zinc blende GaSb; hybrid DFT (HSE06); computed smallest direct gap 0.671 eV [measured: band gap 0.67 eV (zincblende, 300 K)]
In2GaAlSe6 (space group Cm, monoclinic); PBE0@PBE; computed smallest direct gap 2.689 eV
Mo2Se3Te (space group P3m1, trigonal), ε_biax = +1.6% in the (0001) plane, all other strains zero; PBEsol0; computed smallest direct gap 2.091 eV [measured: Mo2Se3Te (alloy, P63/mmc): optical gap 1.42 eV (1 layer, photoluminescence peak)]
ZnCd3Se4 (space group I-42m, tetragonal), ε = -2.4% along [110], all other strain components zero; PBE+D3(BJ); computed smallest direct gap 0.640 eV
SiGe (space group R3m, rhombohedral), -0.5% (11-20) biaxial strain; hybrid DFT (HSE06); computed smallest direct gap 1.387 eV
AlN, sheet; HSE06@PBE; computed smallest direct gap 4.904 eV
HfPtSe4 (space group P2/m), +2.4% biaxial strain in the (100) plane, other dimensions held; PBE+D3(BJ) (remark: doubtful: the gap is so narrow that the bands may be crossed or inverted); computed smallest direct gap 0.542 eV
SnGeSiS6 (space group Cc), -1% biaxial strain in the (001) plane; HSE06@PBE; computed smallest direct gap 2.926 eV